Calculated properties

Formula, Space group, System, Method, Remark, Maximum zone-center phonon frequency (no LO-TO splitting) [1/cm], experimental value
tetragonal MoCu4Al3, "P4/mmm, no. 123", -, SevenNet-0 (machine-learned potential), without LO-TO splitting, 323, -
tetragonal MnGaGe, "P4/nmm, no. 129", "-3.6% biaxial strain in the (100) plane, other dimensions held", PET-OMat-S (machine-learned potential), without LO-TO splitting, 302, -
Na4CaSb2, R-3m, -, PBEsol, without LO-TO splitting, 216, -
orthorhombic ordered Hf0.5Ti0.5Nb4, "Cmmm, no. 65", -, PBEsol, without LO-TO splitting, 220, -
rhombohedral Au2CuPd2Sn, "R3m, no. 160", -, PET-MAD-S 1.6 (machine-learned potential), without LO-TO splitting, 201, -
monoclinic PbMg4Te3Se2, "C2/m, no. 12", -, PET-MAD-S 1.6 (machine-learned potential), without LO-TO splitting, 246, -
tetragonal Ag2SbAlSe4, "I-4, no. 82", -, PET-OMat-S (machine-learned potential), without LO-TO splitting, 313, -
tetragonal Cu2ZnSnSe4, "I-42m, no. 121", -, PBEsol, without LO-TO splitting, 223, "Cu2ZnSnSe4 (I-4): highest zone-centre phonon = 236 cm⁻¹ (powder, Raman)"